Calculations on Co₂AgPd (space group P2/m, #10) with EAM (force field) yield a shear modulus (Hill average) of 57.09 GPa, a Young's modulus (Hill average) of 154.7 GPa, a Poisson's ratio (Hill average) of 0.355, a longitudinal speed of sound in a polycrystal of 5.026 km/s, a transverse speed of sound in a polycrystal of 2.383 km/s and an elastic Debye temperature of 333.5 K.

Calculations on ScGaAs₂ (space group R3̄m, #166) with PET-MAD-S 1.6 (machine-learned potential) yield a shear modulus (Hill average) of 23.69 GPa, a Young's modulus (Hill average) of 65.25 GPa, an elastic constant C11 of 134.7 GPa, an elastic constant C12 of 66.90 GPa, an elastic constant C13 of 59.83 GPa and an elastic constant C33 of 155.4 GPa.

With DFT-LDA, we obtain for wurtzite InSb (remark: doubtful) a shear modulus (Hill average) of 20.88 GPa, a Young's modulus (Hill average) of 54.49 GPa, an elastic constant C11 of 75.83 GPa, an elastic constant C12 of 37.18 GPa, an elastic constant C13 of 24.83 GPa and an elastic constant C33 of 92.79 GPa. In the lab, InSb (F-43m) shows a shear modulus of 22.1 GPa (isotropic average of measured elastic constants). In the lab, InSb (zincblende, F-43m) shows a Young's modulus of 61.9 GPa (isotropic polycrystal average).

Calculations on ordered InP₀.₈₇₅Sb₀.₁₂₅ (space group Cm, #8) with PET-OMat-S (machine-learned potential) yield a shear modulus (Hill average) of 28.30 GPa and a Young's modulus (Hill average) of 72.14 GPa.

With revPBE+D3(BJ), we obtain for wurtzite GaP (keeping the AlP lattice) a shear modulus (Hill average) of 49.49 GPa, a Young's modulus (Hill average) of 126.8 GPa, an elastic constant C11 of 169.1 GPa, an elastic constant C12 of 68.11 GPa and an elastic constant C13 of 48.75 GPa. Measurements on unstrained GaP (F-43m) find a shear modulus of 55.3 GPa (isotropic average of measured elastic constants) and a Young's modulus of 142 GPa.

Calculations on ordered Cd₀.₅Zn₀.₅Se (space group P3m1, #156) with vdW-DF2 yield a shear modulus (Hill average) of 15.45 GPa, a Young's modulus (Hill average) of 41.22 GPa, an elastic constant C11 of 61.81 GPa, an elastic constant C12 of 32.85 GPa and an elastic constant C13 of 26.28 GPa.

With MACE-MPA-0+D3(BJ) (machine-learned potential), we obtain for MgZn4S5 (space group R3m) a shear modulus (Hill average) of 25.69 GPa, a Young's modulus (Hill average) of 68.96 GPa, an elastic constant C11 of 117.8 GPa, an elastic constant C12 of 53.97 GPa, an elastic constant C13 of 45.10 GPa and an elastic constant C33 of 132.8 GPa.

Calculations on TaW₆ (space group I4/mmm, #139) with PET-MAD-S 1.6 (machine-learned potential) yield a shear modulus (Hill average) of 114.2 GPa, a Young's modulus (Hill average) of 291.9 GPa, an elastic constant C11 of 377.2 GPa, an elastic constant C12 of 140.6 GPa, an elastic constant C13 of 144.6 GPa and an elastic constant C33 of 359.2 GPa.